Simulation summary

We ran r2SCAN meta-GGA on Sr2Cu2US5 in C2/m and found that its energy above hull is 0.0 meV/atom, its cohesive energy is 4.83 eV/atom, its density is 5.34 g/cm³ and its formation energy with spin-orbit coupling is -1.663 eV/atom. When tetragonal BeCN₂ in I4̄2d is calculated with HSE06 hybrid DFT, the electronic permittivity is 3.47, the refractive index is 1.86, the birefringence is 0.492, the reflectance below the gap is 0.091 and the electronic polarisability is 4.06 Å³ per formula unit. We ran r2SCAN meta-GGA on hexagonal VGe₂ in P6₂22 and found that its percent change of axes for 1 percent of volume (a) is 0.37 and its percent change of axes for 1 percent of volume (c) is 0.27. When orthorhombic Na₂W₂O₇ in Cmc2₁ is calculated with r2SCAN meta-GGA (remark: without LO-TO splitting), the highest zone-center phonon is 971 cm⁻¹. When electrons in C6H18O8P2Zn in C2/c is calculated with HSE06 with spin–orbit coupling, the Seebeck coefficient at 300 K (doping 1e+18 per cm³) is -547 μV/K, the Seebeck coefficient at 300 K (doping 1e+19 per cm³) is -350 μV/K, the Seebeck coefficient at 300 K (doping 1e+20 per cm³) is -162 μV/K and the Seebeck coefficient at 300 K (doping 1e+21 per cm³) is -27 μV/K. We ran r2SCAN+U on Be3Mn4Si3O12S in P-43n (at 600 K) and found that its frequency below which heat is carried (50%) is 56 cm-1 and its frequency below which heat is carried (90%) is 130 cm-1. When trigonal AlSiP in P3m1 (evaluated at temperature T = 600 K) is calculated with r2SCAN meta-GGA, the lattice thermal conductivity is 39 W/(m K), the isotopically pure lattice thermal conductivity is 39 W/(m K), the lattice thermal conductivity in 100 nm grains is 19 W/(m K), the lattice thermal diffusivity is 20 mm²/s, the isochoric heat capacity is 1.91 MJ/(m³ K) and the heat capacity weighted anharmonic linewidth percent of frequency is 0.74. When SrSbO2Cl in Cmcm (at 600 K) is calculated with r2SCAN meta-GGA, the median speed (heat carriers along the best direction) is 2.6 km/s and the median lifetime (heat carriers along the best direction) is 3.1 ps. We ran r2SCAN meta-GGA on orthorhombic CaGaB₃O₇ in Cmme (evaluated at temperature T = 600 K) and found that its lattice thermal conductivity is 4.5 W/(m K), its isotopically pure lattice thermal conductivity is 4.6 W/(m K), its lattice thermal conductivity in 100 nm grains is 4.1 W/(m K), its lattice thermal diffusivity is 1.1 mm²/s, its isochoric heat capacity is 3.93 MJ/(m³ K) and its heat capacity weighted anharmonic linewidth percent of frequency is 3.7. When orthorhombic In₃AsO₇ in C222₁ is calculated with r2SCAN meta-GGA, the nearest neighbours (As–O) is 1.81 Å and the nearest neighbours (In–O) is 2.11 Å. When tetragonal MgGa₂SiAs₄ in I4̄2m (evaluated at temperature T = 600 K) is calculated with r2SCAN meta-GGA, the lattice thermal conductivity (a) is 9.6 W/(m K), the lattice thermal conductivity (b) is 9.6 W/(m K) and the lattice thermal conductivity (c) is 9.3 W/(m K). When triclinic BaCu₂GeSeS₃ in P1 is calculated with r2SCAN meta-GGA (remark: has imaginary modes), the most imaginary phonon frequency is -27 cm-1, the highest phonon frequency is 393 cm-1 and the highest longitudinal phonon frequency at gamma is 393 cm-1. We ran r2SCAN meta-GGA on batisite (Na₂BaTi₂Si₄O₁₄) in Ima2 (remark: has imaginary modes) and found that its electronic permittivity is 3.09, its refractive index is 1.76, its birefringence is 0.033, its reflectance below the gap is 0.076, its electronic polarisability is 28.8 Å³ per formula unit and its highest polar longitudinal frequency is 1235 cm-1. As measured, Na2BaTi2Si4O14 (Ima2) has a refractive index of 1.727 (batisite, at 589 nm, least principal value). We ran r2SCAN+rVV10 and r2SCAN on orthorhombic Pb₁₅TiO₁₇ in Pmm2 and found that its strongest infrared line is 272 cm-1, its strongest infrared line's intensity is 10683 km/mol, its total infrared intensity is 30598 km/mol and its highest polar longitudinal frequency is 791 cm-1. We ran r2SCAN meta-GGA on orthorhombic ordered Hf₀.₅Zr₀.₅O₂ in Cmmm and found that its mean linear thermal expansion (200 K) is 2.1 ppm/K, its mean linear thermal expansion (300 K) is 3.2 ppm/K, its mean linear thermal expansion (400 K) is 3.8 ppm/K, its mean linear thermal expansion (500 K) is 4.1 ppm/K, its mean linear thermal expansion (700 K) is 4.5 ppm/K and its mean linear thermal expansion (1000 K) is 4.7 ppm/K. When Nb3Te in Pm-3n (at 600 K) is calculated with r2SCAN meta-GGA, the frequency below which heat is carried (50%) is 114 cm-1 and the frequency below which heat is carried (90%) is 200 cm-1. When chalcopyrite MgSnSb₂ is calculated with r2SCAN+rVV10, the mean on site force constant (Mg) is 80 N/m, the mean on site force constant (Sn) is 137 N/m and the mean on site force constant (Sb) is 117 N/m. When hexagonal Li₈SiO₆ in P6₃cm (evaluated at temperature T = 300 K) is calculated with r2SCAN meta-GGA, the lattice thermal conductivity within one 100 nm grain (a) is 6.5 W/(m K), the lattice thermal conductivity within one 100 nm grain (b) is 6.5 W/(m K) and the lattice thermal conductivity within one 100 nm grain (c) is 5.4 W/(m K). We ran r2SCAN+U on monoclinic YTiO₃ in Cc (evaluated at temperature T = 600 K) and found that its lattice thermal conductivity is 2.9 W/(m K), its isotopically pure lattice thermal conductivity is 2.9 W/(m K), its lattice thermal conductivity in 100 nm grains is 2.4 W/(m K), its lattice thermal diffusivity is 0.95 mm²/s, its isochoric heat capacity is 3.04 MJ/(m³ K) and its heat capacity weighted anharmonic linewidth percent of frequency is 4.7. When AuInS2 in R-3m (at 600 K) is calculated with r2SCAN meta-GGA, the cubic forces at classical thermal displacements percent of harmonic is 27, the four phonon percent of heat carrying phonons scattering is 18 and the tunnelling percent of conductivity is 3. When Ca6AlN5 in P63/mcm is calculated with r2SCAN meta-GGA, the highest polar longitudinal frequency is 829 cm-1. When TlAuCl4 in C2/c is calculated with r2SCAN+rVV10, the volume is 27 Å³ per atom. Experimentally, it has a volume of 28.26 Å³/atom (diffraction). We ran r2SCAN meta-GGA on monoclinic Ag₂In₂SiS₆ in Cc and found that its largest longitudinal e is 0.40 C/m², its largest longitudinal d is 9.3 pC/N, its largest shear d is 13.2 pC/N, its size of hydrostatic d is 2.7 pC/N, its largest longitudinal g is 100 mV m/N and its largest thickness coupling k2 is 2.9 %. We ran HSE06 with spin–orbit coupling on electrons in PbSb2Te4 in R-3m and found that its Seebeck coefficient at 900 K (doping 1e+18 per cm³) is -17 μV/K, its Seebeck coefficient at 900 K (doping 1e+19 per cm³) is -132 μV/K and its Seebeck coefficient at 900 K (doping 1e+20 per cm³) is -155 μV/K.